First-principles data

We ran DFT-PBEsol on a hafnium-on-lanthanum substitution (site 2 of 2) in calcium lanthanum zirconium oxide (CaLa2ZrO6) [R3] (1 in every 6 substituted) and found that its total spin magnetic moment of the cell is 1 μ_B and its largest atomic spin magnetic moment is 0.315 μ_B.
When CsRbKCdF5 [Imm2] is calculated with DFT-PBEsol, the Hill shear modulus is 14.24 GPa, the modulus of elasticity (Hill average) is 37.74 GPa, the maximum zone-centre phonon frequency ω_max of the modelled cell is 444.6 cm^-1, the E_mix (ref. CsK2CdF5 and CsRb2CdF5, both Immm) is 2.350 meV per atom, the polycrystalline Poisson's ratio ν (Hill average) is 0.325 and the longitudinal sound speed in the polycrystalline material is 3.586 km/s.
When CaCd2TeO6 [R3] is calculated with DFT-PBEsol, the εs is 13.
When a (100)-oriented surface of palladium gallium arsenide (Pd7GaAs2) [I4/mmm] (3.9 Å thick layer) is calculated with r2SCAN+SOC (remark: doubtful: it includes the strain energy of another functional's geometry), the surface energy is 1.2 J/m^2.
We ran DFT-PBEsol on a neutral missing selenium atom (site 3 of 6) in ordered Cd0.625Hg0.375Se0.75Te0.25 [P1] (32-atom host supercell, chemical potentials taken from the elemental phases) and found that its E_f is 2.6 eV.
We ran DFT-r2SCAN on a (100)-oriented surface of zirconium aluminum silicide (ZrAl2Si) [I4/mmm] (5.7 Å thick layer) and found that its mean nearest-neighbour distance is 2.694 Å, its slab thickness between the outermost nuclei is 3.839 Å and its minimum interatomic distance is 2.638 Å.
We ran CHGNet 0.3.0 (machine-learned potential) on orthorhombic SmVO3 (001) (8.1 Å thick layer) and found that its surface energy is 0.8 J/m^2.
When a lithium-on-magnesium substitution in Ba-Mg-Ag compound BaMgAg [Pnma] (1 in every 8 substituted) is calculated with r2SCAN+SOC (remark: doubtful: it includes the strain energy of another functional's geometry), the substitutional energy is 0.1 eV.
We ran DFT-HSE06 on a neutral missing tungsten atom in tetragonal BaWO4 (24 atoms/cell) and found that its calculated widest gap in the density of states around EF is 3.062 eV, its calculated HOMO-LUMO gap is 3.062 eV, its total spin magnetic moment of the cell is 6 μ_B and its largest atomic spin magnetic moment is 1.290 μ_B.
We ran r2SCAN+SOC on a (100)-oriented surface of Sr-Mg-In-Sn compound SrMg2InSn [I4mm] (9.3 Å thick layer) (remark: doubtful: it includes the strain energy of another functional's geometry) and found that its surface energy is 0.8 J/m^2.
We ran DFT-PBEsol on cesium strontium manganese bromide (Cs2SrMnBr6) [P-3m1] and found that its Hill shear modulus is 5.49 GPa, its modulus of elasticity (Hill average) is 13.81 GPa, its elastic constant C11 is 19.48 GPa, its elastic constant C12 is 6.41 GPa, its elastic constant C13 is 2.43 GPa and its elastic constant C33 is 23.95 GPa.
We ran PET-MAD-S 1.6 (machine-learned potential) on TlAlPo2 [I4/mcm] and found that its ΔHf is -0.4 eV per atom.
When La2GeS5 (100) [Pbam] (3.9 Å thick layer) is calculated with DFT-r2SCAN, the conduction band minimum below the vacuum level is 5.2 eV.
We ran DFT-HSE06 on a neutral Sc vacancy (3-fold site) in Sc5Ni2Sn [Fmmm] (32-atom cell, from the pure elements) (remark: doubtful: it includes the strain energy of another functional's geometry) and found that its E_f is 1.9 eV.
We ran MACE-MPA-0 (machine-learned potential) on La2PtPdAsP [Cm] and found that its mean atomic volume is 22 Å^3/atom.
We ran DFT-r2SCAN on the (11-20) surface of Hf6SnC [R-3] (4.2 Å film) and found that its mean nearest-neighbour distance is 2.272 Å, its slab thickness between the outermost nuclei is 3.286 Å and its minimum interatomic distance is 2.104 Å.
We ran DFT-HSE06 on manganese nitride (MnN) [I4/mmm] and found that its largest atomic spin magnetic moment is 3.735 μ_B. In the lab, MnN (theta-MnN, tetragonally distorted NaCl type, I4/mmm) shows an ordered moment of 3.3 μB (for Mn, 300 K, neutron powder diffraction).
We ran DFT-PBEsol on Zr8Si [I4/mmm] and found that its electronic density of states near the Fermi level (within about 0.4 eV) is 1.116 states/eV per atom.
When neutral titanium on the iridium site in Ti-Ir-Rh compound Ti2IrRh9 [P4/mmm] (48 atoms/cell) is calculated with DFT-PBEsol, the electronic density of states near the Fermi level (within about 0.4 eV) is 0.848 states/eV per atom.
When a (100)-oriented surface of yttrium tungsten nitride (YWN3) [Ama2] (7.5 Å thick layer) is calculated with TM, the ionization potential (IP) is 4.5 eV.
We ran HSE06+D3(BJ) on titanium tin selenide (TiSn4Se10) [P-3m1] and found that its calculated widest gap in the density of states around EF is 0.542 eV and its calculated HOMO-LUMO gap is 0.542 eV.
We ran DFT-PBEsol on a (10-10)-oriented surface of Ru-Ir-Cu-Al compound Ru2Ir2CuAl3 [R-3m] (3.6 Å thick layer) and found that its surface energy is 2.8 J/m^2.
We ran DFT-r2SCAN on a (10-10)-oriented surface of scandium iridium antimonide (Sc6IrSb2) [P-62m] (6.6 Å thick layer) and found that its surface energy is 1.0 J/m^2.
We ran DFT (LDA) on a (001)-oriented surface of lithium bismuth antimonide (Li9BiSb2) [Immm] (13.9 Å thick layer) and found that its ionization potential (IP) is 3.9 eV.
We ran HISS on the (100) surface of CdHg4S2Se3 [Imm2] (4.3 Å film) (remark: doubtful: it includes the strain energy of another functional's geometry) and found that its surface energy is 0.2 J/m^2.
When TlMnSbI6 [P312] is calculated with WC, the largest atomic spin magnetic moment is 4.241 μ_B.
When SrLaCu2As2 [P-3m1] is calculated with DFT-HSE06 (remark: doubtful: it includes the strain energy of another functional's geometry), the ΔHf is -1.0 eV per atom.
We ran DFT-PBEsol on Mn2FePtNiPd7 [Cm] and found that its mean atomic volume is 14 Å^3/atom.
When a lead-on-gallium substitution in Rh-Co-Zn-Ga compound RhCoZnGa [F-43m] (1 in every 8 substituted) is calculated with AM05, the electronic density of states near the Fermi level (within about 0.4 eV) is 0.597 states/eV per atom.
When the (100) surface of PbSe2 [I4/mcm] (12.8 Å film) is calculated with DFT-HSE06, the calculated minimum direct band gap is 1.038 eV.
When ordered Hg0.5Zn0.5Se0.125S0.125Te0.75 [P1] is calculated with PET-OMat-S+D3(BJ) (machine-learned potential), the bulk modulus is 45 GPa.
We ran r2SCAN+D3(BJ) on tetragonal double perovskite Cs2AgAuCl6 and found that its calculated widest gap in the density of states around EF is 1.892 eV and its calculated HOMO-LUMO gap is 0.639 eV.